Computed values

r2SCAN meta-GGA run on V2NiGa in Ama2 finished: mean atomic volume = 13 Å³ per atom
r2SCAN meta-GGA run on LiAlH4 in I-4 finished: bulk elastic modulus = 4 GPa
r²SCAN+rVV10 run on thallium manganese aluminum oxide TlMn3AlO8 in R-3m, No. 166 finished: ΔHf = -2.1 eV atom⁻¹
DFT-LDA run on B-type dysprosium oxide, compare: structure (remark: 4f levels left out) finished: LDA equilibrium volume = 13.07 Å³ per atom, LDA formation energy = -3.920 eV atom⁻¹ [observed: Dy2O3 (Ia-3): volume = 15.01 Å³/atom (diffraction), formation enthalpy = -1863.1 kJ/mol (298 K)]
r2SCAN meta-GGA run on RaAgO2 in P4/mmm finished: ΔHf = -1.5 eV atom⁻¹
r2SCAN meta-GGA run on B1 Sb3 Zr5 in P63/mcm, No. 193 finished: ΔHf = -0.9 eV atom⁻¹
HSEsol run on NaZnAlSb2 in I-4m2 finished: ΔHf = -0.2 eV atom⁻¹
r²SCAN+U run on CrVO5 in P4/nmm finished: mean atomic volume = 13 Å³ per atom
r2SCAN meta-GGA run on F4 Na4 Ni1 O1 in P4/nmm, No. 129 finished: ΔHf = -2.5 eV atom⁻¹
r2SCAN meta-GGA run on Gd3Pd2P4 in R-3m finished: net spin moment = 0.0 Bohr magnetons per atom
GGA-PBE run on O3-type sodium chromium disulfide finished: ΔHf = -1.0 eV atom⁻¹
r²SCAN+rVV10 run on Ac2 I1 N1 O5 in Pc, No. 7, spin-restricted finished: ΔHf = -2.3 eV atom⁻¹
r2SCAN meta-GGA run on lithium beryllium nitride LiBeN in P21/c, No. 14 finished: shear modulus μ = 71 GPa, E-modulus = 171 GPa
r²SCAN+U run on FeSbO4 in P2/c finished: current spin polarization along the optimal direction = 0.0 %, maximum altermagnetic spin splitting = 0.00 eV, avg. altermagnetic splitting ΔE_avg = 0.000 eV
HSE06 hybrid DFT run on indium zirconium chloride In2ZrCl6 in Fm-3m, No. 225 finished: calculated min. direct gap = 3.86 eV
r2SCAN meta-GGA run on Zr4TiSn2Sb2 in C2221 finished: ΔHf = -0.7 eV atom⁻¹
r2SCAN meta-GGA run on vanadium rhenium silicide V3Re4Si in Im-3m, No. 229 finished: ΔHf = -0.4 eV atom⁻¹
r²SCAN+rVV10 run on VTcI6 in Cc finished: ΔHf = -0.5 eV atom⁻¹
r²SCAN+U run on inverse spinel nickel gallate in Imma, No. 74 finished: largest atomic magnetic moment = 1.69 μ_B, saturation magnetization = 0.00 T, energetic preference for ferromagnetism over the lowest-lying alternative ordering = -6 meV per magnetic atom
r2SCAN meta-GGA run on TiNi2Rh intermetallic in P4/mmm, No. 123 finished: crystallographic density Dx = 9.03 g cm⁻³, ΔE vs. competing phases = -22 meV/atom, cohesive energy per atom = 5.41 eV atom⁻¹, DOS at EF = 0.46 per eV per atom
r²SCAN+U run on iron(II) oxide in P42/m, No. 84 finished: crystallographic density Dx = 3.56 g cm⁻³, ΔE vs. competing phases = 154 meV/atom [observed: FeO (Fm-3m): density = 5.74 g/cm³]
r2SCAN meta-GGA run on Cs3 O4 Sb1 in P-43m, No. 215 finished: net spin moment = 0.0 Bohr magnetons per atom
r2SCAN meta-GGA run on KMgZr2F11 in P1 finished: ΔHf = -3.9 eV atom⁻¹
r²SCAN+rVV10 run on Cs2K7Br9 in Amm2 finished: net spin moment = 0.0 Bohr magnetons per atom